At the DFT-PBEsol level, a (0001) slab of copper hafnium phosphide Cu2HfP2 in P-3m1 (thickness t = 18.2 Å) shows a surface energy of 0.76 J/m^2.
At the PBE+U level, Sb replacing Si in Ba3SiO5 in I4/mcm (1 of 4 replaced) shows a total magnetic moment per cell of 1 μ_B and a largest on-site spin moment of 0.270 μ_B.
At the hybrid DFT (HSE06) level, a sheet of Sc2SeS2 shows a CBM depth below vacuum of 4.75 eV.
According to HSE06@PBE, a sheet of α-SnSe in Pnma (2 layers) has a theoretical E_gap of 1.26 eV. Measurements on SnSe (alpha phase monolayer, staggered black-phosphorus type, Pnma) find a band gap of 2.12 eV (monolayer, film, 4.2 K, scanning tunneling spectroscopy).